r²SCAN run on tetragonal HfSi4C5 in I-4, neutral Si on the C site (Si_{C}) (next to 1 Hf and 3 Si), 40-atom host supercell, chemical potentials taken from the elemental phases finished: E_form = 3.49 eV
LDA run on Sc2VN3 in P-3m1, Ti substituting for V, 1 in 4 finished: average DOS within approximately ±0.4 eV of the Fermi level = 0.319 states/eV per atom
r2SCAN+rVV10 run on monoclinic Cs3KAg2SbBi in Pm (remark: doubtful: it includes the strain energy of another functional's geometry) finished: ΔE_f = -0.44 eV per atom
HSE run on monoclinic Y2Sc2InN5 in C2/m, (100) surface, 19.2 Å thick finished: calculated band gap E_g = 0.25 eV
GGA-PBE run on cubic AgCuNiSn in F-43m, (110) surface, 6.7 Å thick finished: average DOS within approximately ±0.2 eV of the Fermi level = 0.515 states/eV per atom
r²SCAN run on trigonal Ga6P5N in P31m finished: calculated Vickers hardness (empirical relation) = 9.432 GPa, v_L (polycrystal) = 6.427 km s⁻¹, transverse sound velocity v_t of the polycrystalline aggregate = 3.769 km s⁻¹, Debye temperature derived from elastic moduli = 470.5 K
GGA-PBE run on hexagonal Ge3C in P-6m2, (11-20) surface, 3.6 Å thick (remark: doubtful: it includes the strain energy of another functional's geometry) finished: E_surf = 0.17 J/m^2
LDA run on trigonal ordered NbS0.75Se1.25 in P3m1, Br on the Se site (Br_{Se}) (site 5 of 5), 1-in-15 replacement (remark: doubtful) finished: average DOS within approximately ±0.4 eV of the Fermi level = 0.686 states/eV per atom
rev-vdW-DF2 run on orthorhombic ordered W0.5Mo0.5Te2 in Pmmn finished: ΔE_f = -0.16 eV per atom
GFN1-xTB (tight binding) run on orthorhombic ordered AlP0.25As0.75 in Pmm2 finished: bulk modulus K = 69 GPa
HSE03 run on magnesium oxide, (001) surface, 8.4 Å thick finished: calculated lowest direct bandgap = 4.688 eV [measured: bulk MgO (magnesia, Fm-3m): band gap 7.8 eV]
GGA-PBEsol run on CdGeBr4Cl2, isolated sheet finished: ionization energy = 7.06 eV
GGA-PBE run on Tl3NbS2Se2 in Fmm2, neutral S-on-Tl antisite (6-fold site), 32-atom cell, from the pure elements finished: E_form = 1.59 eV
r2SCAN+D3(BJ) run on monoclinic ordered W0.75Mo0.25S1.75Te0.25 in Cm finished: a-axis lattice constant = 12.92 angstrom, unit-cell parameter b = 3.218 angstrom, cell length c = 11.09 angstrom, ρ = 7.258 g/cc, mean distance to the closest neighbouring atom = 2.424 angstrom, angle β between the conventional lattice vectors a and c = 97.34 degrees
GGA-PBE run on monoclinic ordered Zr0.5Ti0.5NbN2 in C2/m finished: V/N = 10.9 Å³/atom
PBE0@PBE run on alpha-molybdenum ditelluride, isolated sheet, thickness of 3 layers finished: calculated lowest direct bandgap = 2.227 eV [measured: bulk MoTe2 (P63/mmc): smallest direct gap 1.06 eV (spectroscopic ellipsometry)]
PET-MAD-S 1.6 (machine-learned potential) run on rock-salt TiC in Fm-3m finished: V/N = 10.3 Å³/atom [measured: volume 10.13 Å³/atom (diffraction)]
GGA-PBE run on MnNiCl4, sheet finished: ionization energy = 6.19 eV
GGA-PBEsol run on SnGe3 in R3m, (11-20) surface, 4.2 Å film, hydrogen-capped finished: ionization energy = 4.90 eV
GGA-PBEsol run on NaCl-type lanthanum monotelluride, Sc on the La site (Sc_{La}), 1-in-16 replacement finished: average DOS within approximately ±0.4 eV of the Fermi level = 0.736 states/eV per atom
GGA-PBEsol run on A-type lanthanum oxide, (0001) surface, 6.0 Å thick finished: ionization energy = 5.62 eV
GGA-PBE run on HgZnS2 in P3m1, (11-20) surface, 3.9 Å film finished: conduction band minimum below the vacuum level = 3.75 eV
r2SCAN+rVV10 run on Sr in Fm-3m, Ca substituting for Sr, 1 in 27 (remark: doubtful: it includes the strain energy of another functional's geometry) finished: substitutional energy = 0.10 eV
PBE+D3(BJ) run on trigonal ordered Hf0.6Zr0.4S2 in P-3m1, neutral S vacancy (V_{S}) (site 2 of 5), 45-atom host supercell (remark: doubtful: the moment doesn't fit the electron count, so bands are partly filled on this k-mesh) finished: total magnetic moment per cell = 1.565 Bohr magnetons, maximum site-projected spin moment = 0.277 Bohr magnetons